Computed values

Task: estimate the r2SCAN+D3(BJ) result for monoclinic Ta2Sn3S7Se3 (Cm, no. 8).
Answer: average distance between Ta and its 6 nearest neighbours 2.512 Å

Task: estimate the PET-OMat-S (machine-learned potential) result for S substituting for Se (site 3 of 3) in Sc6BSe5 (C2/m) (1 in 15).
Answer: energy of substitution -0.4 eV

Task: estimate the hybrid DFT (HSE06) result for a vanadium atom occupying a Mn lattice site in monoclinic Y2ZnMnO6 (C2/m, no. 12) (1/4 substitution).
Answer: computed largest energy gap near the Fermi level 2.698 eV, computed HOMO-LUMO gap 2.698 eV, total spin magnetic moment of the cell 10 μB and maximum atom-resolved spin moment 2.735 μB

Q: What does HSEsol give for monoclinic Nb4Au (C2/m, no. 12)?
A: The DOS near E_F (about ±0.2 eV) is 0.723 states/eV per atom.

Q: What does DFT-PBEsol give for the (100) surface of WMo2Ge6 (Fmmm) (4.7 Å film)?
A: The DOS near E_F (about ±0.2 eV) is 0.762 states/eV per atom.

Task: estimate the DFT-PBEsol result for an Y atom occupying a Hf lattice site in tetragonal HfZr2Ru3 (P4/mmm, no. 123) (1/4 substitution).
Answer: energy of substitution 1.0 eV

Task: estimate the optB88-vdW result for a Bi atom occupying a Nb lattice site (site 1 of 2) in trigonal TaNb2N3 (P-3m1, no. 164) (1/16 substitution).
Answer: DOS near E_F (about ±0.4 eV) 0.241 states/eV per atom

Q: What does DFT-PBEsol give for rhombohedral NiGaO3 (R-3, no. 148)?
A: The computed electronic band gap is 0.0 eV.

Q: What does DFT-PBEsol give for a Zn atom occupying a Ni lattice site in rhombohedral Ni3C (R-3c, no. 167) (1/24 substitution)?
A: The DOS near E_F (about ±0.4 eV) is 0.584 states/eV per atom.

Q: What does r2SCAN+rVV10 give for a neutral La-site vacancy in tetragonal LaCoAs2 (P4/nmm, no. 129) (relative to the pure elements, supercell of 32 atoms) (remark: doubtful: it includes the strain energy of another functional's geometry)?
A: The ΔE_f is 4.5 eV.

Task: estimate the DFT-PBEsol result for Rh4P4Se3S (R3).
Answer: ΔE_f -0.7 eV/atom

Q: What does DFT-PBEsol give for tetragonal Sc5InAl2 (I4/mcm, no. 140)?
A: The DOS near E_F (about ±0.4 eV) is 1.058 states/eV per atom.

Task: estimate the DFT-PBEsol result for the (11-20) surface of AgInSeTe (R3m) (8.9 Å film).
Answer: surface energy γ 0.2 J m⁻²

Task: estimate the hybrid DFT (HSE06) result for Sc substituting for Ag in AgGaTe2 (I-42d) (1 in 8).
Answer: computed largest energy gap near the Fermi level 1.094 eV and computed HOMO-LUMO gap 0.000 eV
Experimentally, undoped AgGaTe2 (I-42d) has a band gap of 1.36 eV.

Task: estimate the DFT-PBEsol result for a neutral Se-site vacancy in orthorhombic Mg2Cd2S3Se (Cmmm, no. 65) (32-atom host supercell).
Answer: DOS near E_F (about ±0.4 eV) 0.023 states/eV per atom

Task: estimate the DFT (r2SCAN) result for a Sc atom occupying a Hf lattice site in tetragonal HfPd2Ag (P4/mmm, no. 123) (1/8 substitution).
Answer: DOS near E_F (about ±0.4 eV) 0.316 states/eV per atom

Q: What does r2SCAN+rVV10 give for the (100) tetragonal MgHf2Ni2 surface (P4/mbm, no. 127) (10.8 Å thick)?
A: The DOS near E_F (about ±0.2 eV) is 0.757 states/eV per atom.

Q: What does DFT (r2SCAN) give for a Cu atom occupying an Au lattice site in tetragonal Sr2Au (I4/mcm, no. 140) (1/8 substitution)?
A: The energy of substitution is 1.8 eV.

Task: estimate the DFT (LDA) result for a neutral Pt-site vacancy (next to 4 Se and 2 Te) in monoclinic Pt2Se3Te (Pm, no. 6) (24-atom host supercell) (remark: doubtful: the cell, or its vacuum, may be too small for this result).
Answer: DOS near E_F (about ±0.4 eV) 0.369 states/eV per atom

Q: What does hybrid DFT (HSE06) give for the (11-20) hexagonal MgHf4InN2 surface (P-6m2, no. 187) (6.4 Å thick)?
A: The computed electronic band gap is 0.0 eV.

Q: What does DFT (r2SCAN) give for the (100) tetragonal Mn4Co3Ni surface (I4/mmm, no. 139) (4.0 Å thick) (remark: doubtful)?
A: The spin polarization ratio near the Fermi energy is -36.10 %.

Task: estimate the DFT-PBEsol result for the (100) orthorhombic In4GaAsSb4 surface (Imm2, no. 44) (9.0 Å thick).
Answer: computed electronic band gap 0.5 eV

Q: What does SCAN+rVV10 give for the (100) surface of In3Al2P3As2 (Imm2) (8.2 Å film)?
A: The ionization energy is 5.3 eV.

Task: estimate the MS-B86bl result for Ir substituting for Si in orthorhombic SiS2 (Ibam) (1 in 16) (remark: doubtful: it includes the strain energy of another functional's geometry).
Answer: energy of substitution 3.7 eV

Q: What does BEEF-vdW give for neutral antisite Ga on the In sublattice in tetragonal BaIn4Ga3 (P4/mmm, no. 123) (relative to the pure elements, supercell of 32 atoms) (remark: doubtful: it includes the strain energy of another functional's geometry)?
A: The ΔE_f is -0.2 eV.

Task: estimate the rev-vdW-DF2 result for monoclinic Nb2Pt2Ag5Pd3 (Cm, no. 8) (remark: doubtful: it includes the strain energy of another functional's geometry).
Answer: E_mix (ref. NbPtPd4 and NbPtAg4, both Cmmm) -23.25 meV per atom

Task: estimate the DFT-PBEsol result for neutral antisite Ga on the La sublattice in tetragonal La2Ni3GaGe4 (P-4m2, no. 115) (relative to the pure elements, supercell of 30 atoms).
Answer: ΔE_f 3.4 eV

Q: What does DFT-PBEsol give for the (100) tetragonal Ag5Ga4 surface (I4/mmm, no. 139) (9.9 Å thick) (remark: doubtful)?
A: The DOS near E_F (about ±0.2 eV) is 0.289 states/eV per atom.

Task: estimate the DFT (r2SCAN) result for the (100) surface of YTaAl (P4/nmm) (4.1 Å film).
Answer: DOS near E_F (about ±0.2 eV) 0.856 states/eV per atom

Task: estimate the r2SCAN+SOC result for the (010) monoclinic Hf3PTe3 surface (P2_1/m, no. 11) (5.7 Å thick).
Answer: DOS near E_F (about ±0.2 eV) 0.362 states/eV per atom

Task: estimate the PET-OMAD-S (machine-learned potential) result for the (11-20) rhombohedral Ba4N2HBr surface (R-3m, no. 166) (6.0 Å thick).
Answer: surface energy γ 0.5 J m⁻²

Q: What does DFT (r2SCAN) give for a Si atom occupying a Cd lattice site in orthorhombic Cd2SnO4 (Pbam, no. 55) (1/8 substitution) (remark: doubtful: the moment doesn't fit the electron count, so bands are partly filled on this k-mesh)?
A: The computed largest energy gap near the Fermi level is 0.394 eV and the computed HOMO-LUMO gap is 0.000 eV.